Simulation summary

Task: estimate the DFT-r2SCAN result for EuHfSbO6 (P312).
Answer: mass per unit volume 7.42 g/cc and cohesive energy per atom 5.87 eV per atom

Q: What does PBE0 give for Ba5Pb11F32 (Pm)?
A: The average volume per atom is 17.2 Å^3/atom.

Q: What does DFT-PBEsol give for lithium hexachloroindate (Fmmm)?
A: The heat of formation is -1.59 eV per atom.

Q: What does DFT-HSE06 give for LiNdO2 (P21/c) (remark: 4f levels left out)?
A: The calculated smallest valence-to-conduction band separation at the same k-point is 5.42 eV.

Task: estimate the r²SCAN+U result for CsKVF7 (Cmme).
Answer: magnetization M 0.00 μ_B/atom

Q: What does r²SCAN+U give for Li4TiF7 (Imm2)?
A: The heat of formation is -3.33 eV per atom.

Task: estimate the DFT-r2SCAN result for MnCrF5 (C2/c).
Answer: largest atomic magnetic moment 4.12 μ_B, magnetic polarization J 0.00 T and energy gain of the FM state over the most stable alternative spin configuration -2 meV per magnetic atom

Task: estimate the DFT-PBE result for calcium difluoride (Pnma).
Answer: heat of formation -3.87 eV per atom
In the lab, CaF2 (Fm-3m) shows a formation enthalpy of -1225.2 kJ/mol (298 K).

Q: What does DFT-r2SCAN give for LiYGe (P-62m) (nonmagnetic calculation)?
A: The mass per unit volume is 4.56 g/cc, the cohesive energy per atom is 4.01 eV per atom and the DOS at E_F is 0.04 per eV per atom.

Q: What does DFT-PBE give for beta-Ga2O3 (C2/m)?
A: The average volume per atom is 11.0 Å^3/atom.
Measurements on it find a volume of 10.44 Å³/atom (273 K, diffraction).

Task: estimate the DFT-r2SCAN result for CsFe3Sb5 (P6/mmm) (remark: the magnetic order is undecided).
Answer: largest atomic magnetic moment 2.74 μ_B, magnetic polarization J 0.38 T, magnitude of the spin polarisation of the Fermi-level density of states 41 % and energy gain of the FM state over the most stable alternative spin configuration 2 meV per magnetic atom

Task: estimate the r²SCAN+rVV10 result for Rb4CdCl6 (R-3c).
Answer: heat of formation -2.09 eV per atom
Experimentally, Rb4CdCl6 (R-3c) has a formation enthalpy of -2.054 eV per atom (by solution calorimetry).

Task: estimate the DFT-r2SCAN result for CaPd2Cd (Cmcm).
Answer: heat of formation -0.53 eV per atom

Q: What does DFT-r2SCAN give for CuFeO2 (P41212)?
A: The average volume per atom is 12.3 Å^3/atom.
Measurements on CuFeO2 (R-3m) find a volume of 11.41 Å³/atom (diffraction).

Q: What does r²SCAN+rVV10 give for RbKPdSe6 (P42/m)?
A: The calculated smallest valence-to-conduction band separation at the same k-point is 0.97 eV.

Q: What does DFT-PBE give for cesium monoxide (Fm-3m)?
A: The mass per unit volume is 4.85 g/cc, the E_hull (compound itself excluded from the hull) is 107 meV per atom and the cohesive energy per atom is 2.39 eV per atom.
When Cs2O (R-3m) is measured, the density is 4.65 g/cm³ and the cohesive energy is 2.58 eV per atom (heats of formation).

Task: estimate the DFT-r2SCAN result for NaSn (I41/acd).
Answer: magnetization M 0.00 μ_B/atom

Task: estimate the DFT-HSE06 result for Ba2HfMoO6 (P4/mmm).
Answer: largest atomic magnetic moment 1.08 μ_B, magnetic polarization J 0.00 T and energy gain of the FM state over the most stable alternative spin configuration -52 meV per magnetic atom

Q: What does DFT-r2SCAN give for Na2CaO2 (Cc)?
A: The mass per unit volume is 2.64 g/cc, the E_hull (compound itself excluded from the hull) is 124 meV per atom and the cohesive energy per atom is 3.96 eV per atom.

Q: What does DFT-HSE06 give for BaSrBiSbO6 (F-43m)?
A: The calculated bandgap is 2.75 eV.

Q: What does DFT-r2SCAN give for CsCu2VSe4 (Pma2)?
A: The average volume per atom is 30.1 Å^3/atom.

Task: estimate the r²SCAN+rVV10 result for TaSiICl7 (P1).
Answer: mass per unit volume 3.51 g/cc and cohesive energy per atom 3.78 eV per atom

Task: estimate the DFT-r2SCAN result for GdScB4 (P6/mmm).
Answer: calculated bandgap 0.00 eV

Task: estimate the DFT-PBE result for Heusler ScAg2In.
Answer: magnetization M 0.00 μ_B/atom

Task: estimate the DFT-r2SCAN result for ordered Na0.5Li0.5ZnN (P-4m2).
Answer: mass per unit volume 4.79 g/cc and cohesive energy per atom 2.61 eV per atom

Task: estimate the DFT-r2SCAN result for ScMn2Ga3 (P4/mmm).
Answer: heat of formation -0.34 eV per atom

Task: estimate the DFT-r2SCAN result for iron(II) orthosilicate (Imm2).
Answer: mass per unit volume 4.94 g/cc, cohesive energy per atom 5.65 eV per atom and DOS at E_F 0.067 per eV per atom
Experimentally, Fe2SiO4 (olivine, Pnma) has a density of 4.39 g/cm³ (298 K).

Task: estimate the DFT-r2SCAN result for YZnAl (Imma).
Answer: mass per unit volume 5.15 g/cc, E_hull (compound itself excluded from the hull) 36 meV per atom, cohesive energy per atom 3.55 eV per atom and DOS at E_F 0.64 per eV per atom

Task: estimate the DFT-r2SCAN result for ThTi2N4 (Pbcn).
Answer: average volume per atom 13.0 Å^3/atom

Task: estimate the DFT-r2SCAN result for LuScSi2O7 (C2).
Answer: mass per unit volume 4.89 g/cc, E_hull (compound itself excluded from the hull) 0 meV per atom and cohesive energy per atom 6.88 eV per atom

Q: What does DFT-r2SCAN give for tetragonal WSi2 (I4/mmm)?
A: The mass per unit volume is 9.90 g/cc, the cohesive energy per atom is 6.08 eV per atom and the DOS at E_F is 0.06 per eV per atom.
Experimentally, WSi2 (I4/mmm) has a density of 9.87 g/cm³ (tetragonal, theoretical density).

Task: estimate the DFT-PBE result for FeSnF7 (Cmc21).
Answer: largest atomic magnetic moment 3.85 μ_B, magnetic polarization J 0.00 T and energy gain of the FM state over the most stable alternative spin configuration -191 meV per magnetic atom